Calculated properties

| Compound | Space group | Case | measured | Functional | Remark | Result |
|---|---|---|---|---|---|---|
| Ga₃FeN₄ | P4̄3m | - | - | RPA@r2SCAN | not the ground state | heat of formation -0.4 eV/atom |
| 6H-Ba₃SrTa₂O₉ | - | neutral Ba vacancy (12-fold site), 30-atom simulation cell, with respect to the elemental phases | - | r2SCAN | - | formation energy E_f 9.5 eV |
| RbCuO₂ | C2/c | (100) surface, 9.6-Å-thick slab | - | PBEsol | - | ionisation energy 4.9 eV |
| Ru₂Rh₂NiAl₅ | - | thin (110)-oriented layer, thickness of about 8 Å, with substitution of the outermost Ru by Pt | - | LDA | doubtful | density of states within about 0.2 eV of the Fermi energy 0.371 states/eV per atom |
| V₂Pt | I4/mmm | (001) surface, 11.8-Å-thick slab | - | HSE06 | doubtful: it includes the strain energy of another functional's geometry | surface energy 3.5 J/m² |
| Sc₂ZrPd | P4/mmm | (110) surface, 11.6-Å-thick slab | - | HISS | doubtful: it includes the strain energy of another functional's geometry | surface energy 1.3 J/m² |
| Ge5Si7 | Pmm2 | Co substituting for Si (site 3 of 7), 1 in 28 | - | LDA | doubtful: the moment doesn't fit the electron count, so bands are partly filled on this k-mesh | net μ_spin per cell 0.821 Bohr magnetons; maximum local spin moment 0.527 Bohr magnetons |
| NbS3-I | P-1 | - | band gap = 1.0 eV (photoconduction edge) | PBEsol+DMFT | - | calculated band gap Eg 0.4 eV |
| Rb₆TeSF₂ | Fm3̄m | - | - | B3PW91 | - | volume per atom 33 Å³/atom |
| Ta₂Fe₃Co | R3̄m | neutral O at an interstitial site, 24-site supercell | - | HSE06 | - | density of states within about 0.4 eV of the Fermi energy 0.559 states/eV per atom; spin polarisation near the Fermi level 35.23 %; net μ_spin per cell 40.33 Bohr magnetons; maximum local spin moment 3.118 Bohr magnetons |
| antiperovskite Rb3AuO | Pm-3m | neutral Ar interstitial, 40-atom cell | - | rev-vdW-DF2 | - | calculated HOMO-LUMO gap 0.025 eV |
| GaS | R-3m | C substituting for S, 1 in 14 | - | r2SCAN0 | - | calculated HOMO-LUMO gap 1.626 eV |
| La₃GdCd₁₂ | P6̄m2 | - | - | r2SCAN | - | net spin moment 0.5 μB per atom |
| Hf₂Zr₃Se₇Te₃ | P1 | Sb substituting for Se (site 4 of 7), 1/14 substitution | - | GAM | - | density of states within about 0.4 eV of the Fermi energy 0.255 states/eV per atom |
| Ta₈CrCo₁₅ | R3̄m | - | - | r2SCAN | - | density of states within about 0.4 eV of the Fermi energy 1.098 states/eV per atom; spin polarisation near the Fermi level -3.92 % |
| W2Ga2Al7 | C2/m | (010) surface, 8.1 Å film | - | r2SCAN | - | density of states within about 0.2 eV of the Fermi energy 0.515 states/eV per atom |
| Ta4AlS8 | I-4m2 | neutral S vacancy (3-fold site), 26-atom cell, from the pure elements | - | PET-OMAD-S (machine-learned potential) | - | formation energy E_f 3.7 eV |
| NbS₂ (niobium disulfide) | R3m | ultrathin sheet, 1L | - | r2SCAN | - | workfunction 5.4 eV |
| CsThS2F | P21/m | (100) surface, 7.9 Å film | - | HSEsol | - | electron affinity χ 1.9 eV |
| Gd₃Cu₃Sb₄ | I4̄3d | Sn substituting for Sb, 1/16 substitution | - | r2SCAN | - | substitutional energy 0.9 eV |
| CsY₂F₇ | Cmmm | neutral F vacancy (site 3 of 3), 40-site supercell | - | PBEsol | - | calculated maximum gap around the Fermi energy 5.524 eV; calculated HOMO-LUMO gap 0.812 eV |
| ZrCoGe | Pnma | (001) surface, 10.7-Å-thick slab | - | r2SCAN | - | workfunction 3.4 eV |
| GeBiTe3 | P-31m | sheet, 2 layers | - | rVV10 | - | ionisation energy 5.2 eV |
| PtSe | P4₂/m | neutral Se-on-Pt antisite defect (site 1 of 3), 32-site supercell | - | HSE06 | - | calculated maximum gap around the Fermi energy 0.290 eV; calculated HOMO-LUMO gap 0.143 eV |